At the hybrid DFT (HSE06) level, the (010) surface of Sr2LuNbO6 (P21/c) (5.8 Å film) shows a computed bandgap of 4.28 eV.
According to hybrid DFT (HSE06), Al2 Ga1 Ni4 Y1 (11-20) (R-3m) (6.0 Å film) has a computed bandgap of 0.00 eV.
At the HISS level, Ag1 Ba2 Sr1 (11-20) (R3m) (9.0 Å film) shows a computed bandgap of 0.00 eV.
As measured, bulk NbNi2Sn (Fm-3m) has a band gap of 0 eV (a metal, no gap). According to HSE12s, Heusler NbNi2Sn (110) (6.5 Å film) has a computed bandgap of 0.00 eV.
In the lab, bulk GeTe (R3m) shows an optical gap of 0.8 eV (crystalline, approximate absorption edge, probably Burstein-shifted above the true gap). At the hybrid DFT (HSE06) level, a sheet of GeTe (P212121) (2 layers) shows a computed bandgap of 1.24 eV.
At the hybrid DFT (HSE06) level, a (110) film of MoRu2Al (about 8 Å thick, with Cu for the outermost Ru) shows a computed bandgap of 0.00 eV.
At the hybrid DFT (HSE06) level, a (11-20) film of IrRhZn4Si2 (about 8 Å thick, with Co for the outermost Ir) shows a computed bandgap of 0.00 eV.
At the HISS+SOC level, the (11-20) surface of Al2BPAs2 (P3m1) (5.6 Å film) shows a computed bandgap of 1.01 eV.
According to BEEF-vdW, a thin (101)-oriented layer of PtSi (platinum monosilicide) (about 8 Å thick) has a computed bandgap of 0.00 eV.
In experiments on Mg0.4Cd0.6Te (alloy, F-43m), the band gap is 2.35 eV (film, 5 K). At the DFT (PBEsol) level, ordered Mg0.4Cd0.6Te (11-20) (R3m) (6.9 Å film) shows a computed bandgap of 1.82 eV.
At the DFT (r2SCAN) level, Hg1 La4 Mg2 Sn1 (Pmmm) shows a computed bandgap of 0.00 eV.
According to HISS, FeAlGe (P4/nmm) has a computed bandgap of 0.00 eV.
At the HISS level, Ag1 Al1 Au2 (P4/mmm) shows a computed bandgap of 0.00 eV.
According to r2SCAN+D3(BJ), an isolated sheet of Al1 Cl1 S1 (P3m1) (3 layers) has a computed bandgap of 1.04 eV.
At the r2SCAN+SOC level, Bi1 Cs1 Na2 (P-3m1) shows a computed bandgap of 0.00 eV.
At the DFT (LDA) level, a thin (100)-oriented layer of Al2 Ca1 Zn2 (about 8 Å thick, with Ge for the outermost Al) shows a computed bandgap of 0.00 eV.
Experiment gives Ba2N (R-3m) a band gap of 0 eV (metallic, no gap). At the r2SCAN+D3(BJ) level, Ba2N (dibarium nitride) (R-3m) shows a computed bandgap of 0.00 eV.
In experiments on Al2S3 (α, P61), the band gap is 4.1 eV (300 K). At the GW (G₀W₀@r2SCAN) level, Al2S3 (dialuminum trisulfide) (I4_1md) shows a computed bandgap of 4.98 eV.
At the DFT (PBEsol) level, ordered Sn0.5Si0.5 (Cm) shows a computed bandgap of 0.00 eV.
According to rMS-RPBEl, the (110) surface of PtAg2Cu3 (Pmmm) (6.6 Å film) has a computed bandgap of 0.00 eV.
At the HSE12s level, N5 Sc4 Zr1 (010) (Immm) (6.7 Å film) shows a computed bandgap of 0.00 eV.
According to hybrid DFT (HSE06), Hf2 Si2 Ta1 (100) (P4/mbm) (16.9 Å film) has a computed bandgap of 0.00 eV.
According to hybrid DFT (HSE06), the (10-10) surface of IrCu3 (P63/mmc) (13.4 Å film) has a computed bandgap of 0.00 eV.
According to hybrid DFT (HSE06), the (10-10) surface of LaPdSn (P-62m) (6.6 Å film) has a computed bandgap of 0.00 eV.
At the hybrid DFT (HSE06) level, Ga2 In1 Sn1 (101) (P4/nmm) (8.2 Å film) shows a computed bandgap of 0.00 eV.
According to r2SCAN-L, Np1 S2 (P4/nmm) has a computed bandgap of 0.00 eV.
Measurements on Cu2ZnGeSe4 (I-4) find a band gap of 1.38 eV (powder, diffuse reflectance). According to HSE03, Cu2ZnGeSe4 (CZGeSe) (I-4) has a computed bandgap of 0.88 eV.
As measured, Co3 Si1 (phase not stated) has a band gap of 0 eV (metallic, no gap). At the PBEsol+SOC level, Co3 Si1 (Pmmn) shows a computed bandgap of 0.00 eV.
According to r2SCAN+SOC, Ag1 Cu2 Mg3 (110) (P4/mmm) (8.8 Å film) has a computed bandgap of 0.00 eV.
According to hybrid DFT (HSE06), Pt2 Ru1 Sc3 (P4/mmm) has a computed bandgap of 0.00 eV.
According to hybrid DFT (HSE06), B1 Ir2 Zn2 (100) (P4/mbm) (11.3 Å film) has a computed bandgap of 0.00 eV.
At the vdW-DF2 level, Ag1 Cu2 Ga1 Sc4 (R-3m) shows a computed bandgap of 0.00 eV.